Compound	Symmetry	Functional	E_f [eV/atom]	lab value
NaYF4 (sodium yttrium fluoride)	I4_1/amd, tetragonal	DFT-HSE06	-3.86	NaYF4 (alloy, P-6): formation enthalpy -2311 kJ/mol (298 K, oxide melt solution calorimetry)
CrFeBe4 intermetallic	P-3m1, trigonal	DFT-r2SCAN	-0.21	-
Sc3Ni2GaAl3 intermetallic	P-6, hexagonal	DFT-r2SCAN	-0.69	-
Ag2PbP2 (silver lead phosphide)	Cmcm, orthorhombic	r²SCAN+rVV10	0.07	-
K2HgI4	Fd-3m	r²SCAN+rVV10	-1.06	K2HgI4 (phase not stated): formation enthalpy -775 kJ/mol
Ta3Os5 intermetallic	I4/mmm, tetragonal	DFT-PBE	-0.10	-
Rb2MgCl4	I4/mmm	r²SCAN0	-2.28	-
KNa5O3 (potassium sodium oxide)	P3m1, trigonal	r²SCAN+rVV10	-1.32	-